First-principles data

Within rMS-RPBEl, cubic Rh2CoAl (space group Fm-3m) is found to have a DOS within ~0.2 eV of EF of 1.151 states/eV per atom, a mean Fermi velocity ⟨vF⟩ of 1.908 10⁵ m/s, a spin polarization P close to the Fermi level of -40.61 % and a max. atomic spin moment ms of 1.990 μ_B.
The (010) surface of YWB4 (space group Pbam) (17.4 Å film) was studied in DFT (r2SCAN), where its average nearest-neighbour interatomic distance equals 1.998 Å, its film thickness t from the outermost nuclear positions equals 15.85 Å and its minimum atomic pair distance r_min equals 1.683 Å.
MoPdSe4 (space group P21/c) was studied in DFT (r2SCAN), where its angle β between the conventional lattice vectors a and c equals 90.03 degrees and its average distance between Pd and its 6 nearest neighbours equals 2.625 Å.
Within DFT (r2SCAN), GaAl2N3 (space group Cc) is found to have a calculated band gap Eg of 3.86 eV. Measurements on GaAl2N3 (alloy, P63mc) find a band gap of 4.87 eV (film, optical transmittance and reflectance).
Pt substituting for Rh in SrRh2O6 (space group P-31m) (1 in 6) was studied in DFT (PBEsol), where its DOS within ~0.4 eV of EF equals 0.723 states/eV per atom, its spin polarization P close to the Fermi level equals 0.08 %, its total spin magnetic moment of the cell equals 4.709 μ_B and its max. atomic spin moment ms equals 0.456 μ_B.
Ti6C2N (space group P42/mnm) was studied in DFT (r2SCAN), where its bulk modulus B0 equals 202 GPa.
Within SOGGA, the point defect Ta_Hg in tiemannite (mercuric selenide) (1/16 substitution) (remark: doubtful: the moment doesn't fit the electron count, so bands are partly filled on this k-mesh) is found to have a total spin magnetic moment of the cell of 0.748 μ_B and a max. atomic spin moment ms of 0.303 μ_B.
Within DFT (LDA), a (10-10) film of Zr6CO2 (~15 Å thick, indexed on the ordered crystal's axes) is found to have a DOS within ~0.2 eV of EF of 0.836 states/eV per atom.